First-principles data

| formula | symmetry | case | method | remark | result | measured |
|---|---|---|---|---|---|---|
| rhombohedral KPrS2 | R-3m, no. 166 | - | PBEsol | - | volume 26.8 Å3/atom | volume = 27.77 Å³/atom (302 K, diffraction) |
| monoclinic SrLaAgSe3 | C2/m, no. 12 | - | r2SCAN | - | computed bandgap energy 1.27 eV | - |
| triclinic C18H14O2S2 | P-1, no. 2 | under 2 GPa | rVV10 | without LO-TO splitting | maximum zone-center phonon frequency (no LO-TO splitting) 3143 cm⁻¹ | - |
| tetragonal Rb2HCl | P4/mmm, no. 123 | - | HSE06 | - | volume 33.8 Å3/atom | - |
| scheelite-type SmAsO4 | - | - | HSE06 | - | maximum spin magnetic moment on a single atom 4.885 μB | - |
| monoclinic Ge7C | Pm, no. 6 | - | r2SCAN | - | lattice parameter a 6.291 Å; b 3.804 Å; c 6.626 Å; ρ 5.450 g cm⁻³; average nearest-neighbor distance 2.233 Å; β (conventional cell) 90.25 ° | - |
| rhombohedral GeI3 | R-3, no. 148 | under biaxial strain of -1.5% in the (10-10) plane | HSE06+D3 | - | computed bandgap energy 2.85 eV | - |
| tetragonal Fe2PtAl3 | P4/mmm, no. 123 | uniaxially strained by +1% along [100] | r²SCAN+rVV10 | - | near-Fermi-level density of states (DOS, window half-width ≈ 0.2 eV) 0.584 states/eV per atom; spin polarization near EF -50.13 %; maximum spin magnetic moment on a single atom 0.296 μB | - |